{"formula": "TiSi₃C₄", "sg": "Pmm2", "xc": "r2SCAN+rVV10", "volume [Å³/atom]": 11.0}
{"formula": "Si₂TiS₃Se₃", "sg": "P3m1", "xc": "rVV10", "volume [Å³/atom]": 20.6}
{"formula": "NbNi2Al3", "sg": "P4/mmm", "xc": "GAM", "volume [Å³/atom]": 13.5}
{"formula": "MoWN", "sg": "Pmmn", "xc": "HSE06", "calculated band-gap energy [eV]": 0.00}
{"formula": "NbW", "sg": "Cmmm", "case": "at 10 GPa", "xc": "r2SCAN", "distance from Nb to its farthest first-shell neighbor [Å]": 2.760, "volume strain εV [%]": -3.735}
{"formula": "SrAg₅", "sg": "P6/mmm", "case": "-1.5% biaxial strain in the (11-20) plane", "xc": "SCAN+rVV10", "volume [Å³/atom]": 20.9, "observed": "unstrained SrAg5 (P6/mmm): volume 21.29 Å³/atom (diffraction)"}
{"formula": "Au₂Al₂S₂TeSe", "sg": "P1", "xc": "PET-OMAD-S (machine-learned potential)", "lowest Γ-point phonon frequency excluding acoustic modes (imaginary reported as negative) [1/cm]": 36.18}
{"formula": "MgAl₂GeN₄", "sg": "I-42m", "xc": "PBEsol", "static dielectric constant ε0": 8.8}